Simulation summary

Measurements on unstrained Al4SiC4 (hexagonal wurtzite-type Al4SiC4, P63mc) find a band gap of 2.5 eV (phase modulated spectroscopic ellipsometry). Calculations on Al4SiC4 in P63mc (+2.25% uniaxial strain along [11-20]) with r²SCAN+D3(BJ)-ATM yield a theoretical bandgap of 1.20 eV.
With GW (G₀W₀@r²SCAN), we obtain for Pb3STeSe in Cmcm a theoretical bandgap of 0.69 eV.
Calculations on ordered CrTe₁.₂₅Se₀.₇₅ in R3 with DFT-HSE06 yield a theoretical bandgap of 0.00 eV.
Calculations on Li₂CdSnBr₆ in R3 with DFT-HSE06 yield a theoretical bandgap of 3.34 eV.